Calculated properties

- half-Heusler TiCoSb in F-43m, cubic, ε_biax = -1% in the (111) plane: revPBE energy relative to the unstrained cell 2.575 meV/atom
- MgZnO2 in P3m1, trigonal, ordered P3m1 structure with 38% unlike-atom pairs: PBE+D3(BJ) energy relative to the P3m1 order with 25% unlike pairs -1.992 meV/atom
- Cd2Zn2S3Se in P3m1, trigonal: DFT-LDA mean electron effective mass 0.11 electron masses
- AgNbO3 in P4/mbm: DFT (PBEsol) calculated smallest direct gap 0.795 eV [experiment: AgNbO3 (Pbcm): band gap = 2.8 eV (polycrystal, UV-vis absorption)]
- SnO2 in P3_221, trigonal, at the lattice parameters of TiO2: r2SCAN meta-GGA lowest optical phonon at the zone centre (negative if imaginary) 83.87 cm⁻¹
- Cd4GeSiO8 in P3m1: DFT (PBEsol) lowest optical phonon at the zone centre (negative if imaginary) 19.73 cm⁻¹
- GeSiO4 in Imm2, orthorhombic: HSE06@PBE calculated smallest direct gap 6.168 eV
- tetragonal Ta in P4_2/mnm, tetragonal, +1% biaxial strain parallel to (001), zero out-of-plane strain: DFT (PBE) density of states within about 0.4 eV of the Fermi level 0.888 states/eV per atom, energy relative to the unstrained cell 4.805 meV/atom, mean in-plane stress, positive in tension 4.147 GPa